Simulation summary

Compound	Symmetry	Method	Result	expt.
LiBa2CuAs2	P-6m2	r2SCAN+rVV10	barium 5p occupation number per atom 6.0; normalized first moment of the occupied Ba 5p projected density of states about the VBM -13.49 eV; copper 3d occupation number per atom 9.8; normalized first moment of the occupied Cu 3d projected density of states about the VBM -2.70 eV; arsenic 4s occupation number per atom 1.8; normalized first moment of the occupied As 4s projected density of states about the VBM -9.94 eV	-
ordered Mg0.8Cd0.2S	P3m1, #156	r2SCAN	average Bader volume of Mg 6.4 Å³; average Bader volume of Cd 20.1 Å³; average Bader volume of S 37.3 Å³	-
MgGeN2 (magnesium germanium nitride)	I-42d, #122	GW (G₀W₀@r2SCAN)	calculated minimum vertical gap between the valence and conduction bands 4.43 eV; renormalisation factor Z at the valence-band maximum 0.78; Z factor at the conduction band edge 0.82; calculated band gap with SOC 4.43 eV; calculated Eg^dir (with SOC) 4.43 eV	MgGeN2 (Pna21): band gap = 4.28 eV (film, optical transmittance)
Sc3GaAl	Cmcm, #63	r2SCAN	elastic stiffness constant C44 83.8 GPa; elastic stiffness constant C55 22.5 GPa; elastic stiffness constant C66 83.2 GPa	-
Sc3ZrCo2	Pmc21, #26	r2SCAN	ratio of absorption cross-section to particle volume for a small sphere suspended in water at wavelengths of 400 to 700 nm 12 μm²/μm³; ratio of absorption cross-section to particle volume for a small sphere suspended in water at wavelengths of 700 to 1350 nm 5.4 μm²/μm³	-
CaYSn2	Pmc21, #26	r2SCAN	absorptive part of the interband relative permittivity at 3 eV 15; absorptive part of the interband relative permittivity at 5 eV 7.8	-
cubic perovskite RbPdF3	-	r2SCAN	average Bader volume of Rb 24.0 Å³; average Bader volume of Pd 14.0 Å³; average Bader volume of F 13.8 Å³	-
Ag2PbAuCl8	P2/m, #10	r2SCAN+rVV10	closest Au–Cl contact distance 2.35 Å; closest Ag–Cl contact distance 2.52 Å; closest Pb–Cl contact distance 2.86 Å	-
ScNi2Sn3	I4/mmm, #139	r2SCAN	plasma frequency ωp 4.22 eV; Fermi velocity vF (rms) 5.32 ×10⁵ m/s; resistivity–mean free path product (ρλ) 15.6 ×10⁻¹⁶ Ω m²; minimum plasma energy ħω_p 3.08 eV; maximum plasma frequency 4.69 eV; ρλ product along the best axis 12.8 ×10⁻¹⁶ Ω m²	-
CaLa2HfP4	P2/m	r2SCAN	formation enthalpy -1.6 eV per atom	-
YScCS	R3m	r2SCAN	bulk modulus B 120 GPa	-
ThCoSiC	P4/nmm, #129	r2SCAN	calculated bandgap energy 0.0 eV	-